Computed values

In experiments on Ti (P63/mmc), the density is 4.5 g/cm³ (298 K).
Q: What does r²SCAN give for titanium (space group R-3m, #166)?
A: The cell parameter a is 2.926 Å, the lattice constant c is 21.07 Å, the density is 4.578 g/cm^3, the mean nearest-neighbor separation is 2.875 Å and the smallest interatomic separation is 2.875 Å.

Experimentally, In6ReO12 (R-3) has a = 9.492, c = 8.933 Å (single crystal, single-crystal X-ray diffraction).
Q: What does r²SCAN give for In6ReO12 (space group R-3, #148)?
A: The cell parameter a is 9.527 Å and the lattice constant c is 8.927 Å.